Calculated properties

LDA run on Lu3LaB (Pm-3m, #221) finished: volume per atom = 24.1 Å3/atom
PBE run on HfSi (hafnium monosilicide) (P63/mmc, #194) finished: volume per atom = 23.9 Å3/atom [expt.: HfSi (Pnma): volume 16.97 Å³/atom (diffraction)]
PBEsol run on Pb2NiWO6 (lead nickel tungstate) (Fm-3m, #225) finished: volume per atom = 12.3 Å3/atom
PBE run on defect chalcopyrite zinc thiogallate finished: volume per atom = 21.8 Å3/atom
r2SCAN run on Pt3PdGe2Si2 (Pm), at 8 GPa finished: volume per atom = 15.1 Å3/atom
MACE-MPA-0 (machine-learned potential) run on C15 TaV2 finished: volume per atom = 15.1 Å3/atom [expt.: volume 15.29 Å³/atom (diffraction)]
PET-OMat-S (machine-learned potential) run on ordered In0.5Al0.5N (P3m1, #156), +3% biaxial strain in the (0001) plane finished: volume per atom = 13.8 Å3/atom
r2SCAN run on calcio-olivine (C2S), -1.5% biaxial strain in the (001) plane finished: volume per atom = 13.5 Å3/atom [expt.: unstrained Ca2SiO4 (Pnma): volume 13.81 Å³/atom (diffraction)]
LDA run on Te (tellurium) (P4/mmm, #123) finished: volume per atom = 31.4 Å3/atom [expt.: Te (P3121): volume 33.94 Å³/atom (diffraction)]
PBE+D3(BJ) run on GaN (gallium(III) nitride), +0.75% biaxial strain in the (0001) plane finished: volume per atom = 11.8 Å3/atom [expt.: unstrained GaN (P63mc): volume 11.52 Å³/atom (diffraction)]
LDA run on InGaSb2 (P3m1), at 1 GPa finished: volume per atom = 30.4 Å3/atom
PBEsol run on PbSn4S5 (I4/mmm, #139), -0.8% biaxial strain in the (001) plane finished: volume per atom = 23.7 Å3/atom
LDA run on SbTaP2I2 (P-6m2, #187), at 2 GPa finished: volume per atom = 24.8 Å3/atom
PBE run on InGa2As2Sb (Imm2, #44) finished: volume per atom = 27.9 Å3/atom
LDA run on NbNiAl2 (I-4m2, #119) finished: volume per atom = 14.1 Å3/atom
PBEsol run on ordered KTa0.5Nb0.5O3 (Fm-3m, #225) finished: volume per atom = 12.7 Å3/atom
PBE run on PbGeCO6 (P2), at 7.5 GPa finished: volume per atom = 12.8 Å3/atom
PBE run on Co3Mn (Pm-3m) (remark: doubtful) finished: volume per atom = 10.9 Å3/atom
r2SCAN run on Sr2ZrTiO6 (I4/m) finished: volume per atom = 12.9 Å3/atom
r2SCAN run on ordered Mg0.5Zn0.5Cu3 (P4/mmm, #123), -1.6% biaxial strain in the (110) plane finished: volume per atom = 12.2 Å3/atom
WC run on rock-salt barium sulphide (Fm-3m, #225) finished: volume per atom = 32.0 Å3/atom [expt.: volume 32.58 Å³/atom (diffraction)]
LDA run on MoC (molybdenum monocarbide) (P63/mmc, #194) finished: volume per atom = 10.1 Å3/atom
r2SCAN run on NiO (nickel monoxide) (F-43m, #216) (remark: doubtful) finished: volume per atom = 10.9 Å3/atom [expt.: NiO (Fm-3m): volume 9.12 Å³/atom (diffraction)]
SevenNet-l3i5 (machine-learned potential) run on β-tin(IV) nitride (P63/m, #176) finished: volume per atom = 17.4 Å3/atom
rigid-ion Morse (force field) run on ordered Sn0.25Ge0.5Si0.25O2 (Immm, #71), +1.5% uniaxial strain along [001] finished: volume per atom = 9.9 Å3/atom
PET-OMAD-S (machine-learned potential) run on Ni5Ge3 (C2/c, #15), -2% uniaxial strain along [001] finished: volume per atom = 11.9 Å3/atom
EAM (force field) run on Ta3W2Pt5 (P4/mmm, #123) (remark: doubtful: it relaxed to a cell whose proportions differ from the given one's by over 8%) finished: volume per atom = 16.6 Å3/atom
PBE run on KScHf2O6 (Amm2, #38), at 10 GPa finished: volume per atom = 13.1 Å3/atom
SevenNet-l3i5+D3(BJ) (machine-learned potential) run on ordered W0.5Mo0.5Se2 (P21/m, #11), +2.4% uniaxial strain along [100] finished: volume per atom = 20.5 Å3/atom
PBE run on CaCdZn6S8 (P-42m, #111) finished: volume per atom = 22.1 Å3/atom
PBE run on hcp Pt (P63/mmc) finished: volume per atom = 15.7 Å3/atom [expt.: Pt (Fm-3m): volume 15.09 Å³/atom (diffraction)]
PET-MAD-S 1.6 (machine-learned potential) run on ZrTaCSi (R3m, #160), at 6 GPa finished: volume per atom = 14.5 Å3/atom